Computed values

Mg6AuCu (P4/mmm) by PET-OMat-S (machine-learned potential) → shear modulus (VRH average) 13.76 GPa, aggregate Young's modulus Y (VRH) 37.67 GPa, C11 54.67 GPa, C12 44.36 GPa, C13 46.90 GPa, C33 47.89 GPa
sinoite (Si2N2O), uniaxial [010] strain of +1% by HSE06@PBE → calculated VBM–CBM gap 6.38 eV
1T-HfSe2 by DFT-LDA → V/N 23.6 Å³/atom
Sn3CdO4 (Cm) by DFT-LDA (remark: doubtful: it relaxed to a cell whose proportions differ from the given one's by over 8%) → lowest zone-centre optic mode frequency (negative when imaginary) -46.08 cm-1
Ga3Al2P5 (R3m) by r2SCAN+rVV10 (remark: doubtful: it includes the strain energy of another functional's geometry) → ΔEf -0.59 eV per atom
Ta2TiSi6 (C222) by DFT (PBEsol) → crystallographic density Dx 7.539 g/cm3, avg. NN distance rNN 2.554 Å, lattice parameter a 4.729 Å, cell length b 8.220 Å, unit-cell edge length c 6.554 Å, average distance from the Ti site to its 10 nearest neighbors 2.667 Å
GeSe2 (P42/nmc), in the GeS2 lattice by HSE06 hybrid DFT → calculated VBM–CBM gap 1.22 eV; vs expt.: unstrained GeSe2 (amorphous): optical gap = 2.25 eV
CuTaS3 (Pnma), (001) biaxial strain, ε = +1.2% by DFT (PBEsol) → electron effective mass 0.92 m_0
CdCl2, two-dimensional crystal, in-plane strain: -0.8%, biaxial by SevenNet-0 (machine-learned potential) → strain energy 0.649 meV atom⁻¹, mean in-plane 2D stress (positive = tensile) -0.302 N/m
FeCl2 (C2/m) by DFT (PBE) (remark: not the ground state; doubtful) → DOS within ~0.4 eV of EF 0.891 states/eV per atom
NbAs (I41md) by PET-OMat-S (machine-learned potential) → V/N 17.9 Å³/atom; vs expt.: volume = 17.39 Å³/atom (diffraction)
BiSb3Se2Te4 (Pm) by PET-OMat-S+D3(BJ) (machine-learned potential) → ΔEf -0.19 eV per atom
Sc2InGaS6 (R3) by SevenNet-l3i5 (machine-learned potential) → ΔEf -1.17 eV per atom
ZrSnTe4, two-dimensional crystal by HSE06 hybrid DFT (remark: doubtful: this k-mesh is coarse for a metal) → vacuum work function 5.50 eV
w-BN (P63mc), +2.4% uniaxial strain along [1-100], other dimensions held by DFT (PBE) → avg. NN distance rNN 1.577 Å, shortest bond length from B to its first coordination sphere 1.577 Å, maximum distance from B to its first-shell neighbors 1.599 Å
ordered WS0.5Se1.5 (P3m1) by PBE+D3(BJ) → lattice parameter a 3.248 Å, unit-cell edge length c 12.62 Å, crystallographic density Dx 9.169 g/cm3, avg. NN distance rNN 2.494 Å, shortest bond length from S to its first coordination sphere 2.419 Å, maximum distance from S to its first-shell neighbors 2.419 Å
BP (P63/mmc) by rev-vdW-DF2 → ΔEf -0.02 eV per atom; vs expt.: BP (cubic, F-43m): formation enthalpy = -0.5985 eV/atom (298 K)
HgCd3S3Se (P3m1) by DFT (PBEsol) → directionally averaged hole effective mass (harmonic mean) 0.144 m_0, shear modulus (VRH average) 16.17 GPa, aggregate Young's modulus Y (VRH) 44.42 GPa, C11 81.75 GPa, C12 50.24 GPa
Ti4Pt3CoSi8 (Pm) by DFT (PBE) → average distance from the Co site to its 6 nearest neighbors 2.359 Å
K2TeOF4 (Cmcm), under an applied pressure of 5 GPa by DFT (PBEsol) → V/N 15.2 Å³/atom; vs expt.: K2TeOF4 (Cmcm) at ambient pressure: volume = 17.95 Å³/atom (diffraction)
antifluorite K2Se, (001) biaxial strain, ε = -1.5% by HSE06@PBE → calculated smallest direct gap 3.207 eV
ReMoO6 (P6/mmm), (10-10) biaxial strain, ε = +2% by DFT (PBEsol) → direction-averaged in-plane stress σip (positive for tension) 8.697 GPa
ordered W0.5Mo0.5N (P-3m1), (11-20) biaxial strain, ε = +2% by DFT (PBE) → DOS within ~0.4 eV of EF 0.499 states/eV per atom, strain energy 17.66 meV atom⁻¹, direction-averaged in-plane stress σip (positive for tension) 13.75 GPa
GaAl4PAs4 (R3m) by DFT (PBE) → lattice parameter a 4.021 Å, unit-cell edge length c 49.23 Å, crystallographic density Dx 3.672 g/cm3, avg. NN distance rNN 2.451 Å, shortest bond length from As to its first coordination sphere 2.467 Å, maximum distance from As to its first-shell neighbors 2.484 Å
LiI (P63mc) by PET-OMat-S (machine-learned potential) → V/N 33.4 Å³/atom; vs expt.: LiI (Fm-3m): volume = 27.00 Å³/atom (diffraction)
SrHg (Pm-3m) by PBE+D3 → DOS within ~0.2 eV of EF 0.631 states/eV per atom, mean Fermi speed 6.341 10⁵ m/s, shear modulus (VRH average) 17.06 GPa, aggregate Young's modulus Y (VRH) 43.01 GPa, C11 49.10 GPa, C12 20.32 GPa
Y2NAs (P3m1) by DFT (PBEsol) → V/N 24.0 Å³/atom
In2Al4N5Sb (P3m1), (0001) biaxial strain, ε = -2% by DFT-LDA → V/N 13.5 Å³/atom
ordered Sn0.75Si0.25O2 (Cmmm), Pmmm-ordered, unlike-pair fraction 50% by WC (remark: doubtful: it includes the strain energy of another functional's geometry) → energy relative to the Immm ordering -15.64 meV atom⁻¹
Lu2TaNbO8 (P2) by r2SCAN meta-GGA → ΔEf -3.51 eV per atom
HfTi2ZrN4 (P2/m) by PET-OMat-S (machine-learned potential) → lowest zone-centre optic mode frequency (negative when imaginary) 119.6 cm-1
CuBiS2 (Pnma), +3.6% biaxial strain in the (001) plane by PET-OMat-S (machine-learned potential) → V/N 23.0 Å³/atom; vs expt.: unstrained CuBiS2 (Pnma): volume = 21.81 Å³/atom (diffraction)